Computed values

We ran GGA-PBE on CuAu-ordered In0.5Ga0.5Sb and found that its V/N is 33.6 Å^3/atom.
We ran BLYP on rhombohedral NiCo3Ge4 (space group R3) (+0.8% biaxial strain in the (0001) plane) and found that its V/N is 14.2 Å^3/atom.
When tetragonal CoLa2SiO6 (space group P4/mmm) is calculated with PET-OMat-S (machine-learned potential), the V/N is 11.2 Å^3/atom.
We ran r2SCAN meta-GGA on rhombohedral TiBi2PbO6 (space group R3) and found that its V/N is 14.9 Å^3/atom.
When trigonal ordered In0.5Sc0.5N (space group P3m1) (at 12 GPa) is calculated with GGA-PBEsol, the V/N is 13.1 Å^3/atom.
When orthorhombic Ti2LaKO6 (space group Amm2) is calculated with GGA-PBEsol, the V/N is 11.8 Å^3/atom.
When hexagonal CrTaC2 (space group P-6m2) (at 10 GPa) is calculated with GGA-PBE, the V/N is 11.3 Å^3/atom.
When orthorhombic ordered IrGe0.5Si0.5 (space group Pmn2_1) (-3% uniaxial strain along [100]) is calculated with GGA-PBEsol, the V/N is 14.6 Å^3/atom.
We ran Stillinger-Weber (force field) on zinc-blende CdS (space group F-43m) (at 8 GPa) and found that its V/N is 22.2 Å^3/atom. Measurements on CdS (F-43m) at ambient pressure find a volume of 24.81 Å³/atom (diffraction).
When zinc blende Si0.5Ge0.5 (space group F-43m) (+1% uniaxial strain along [111]) is calculated with DFT-LDA, the V/N is 20.7 Å^3/atom.
We ran GGA-PBE on hexagonal CdPd2 (space group P6_3/mmc) and found that its V/N is 17.7 Å^3/atom.
We ran r2SCAN meta-GGA on hexagonal CO2 (carbon dioxide) (space group P6_222) and found that its V/N is 8.0 Å^3/atom. When CO2 (Pa-3) is measured, the volume is 14.82 Å³/atom (150 K, diffraction).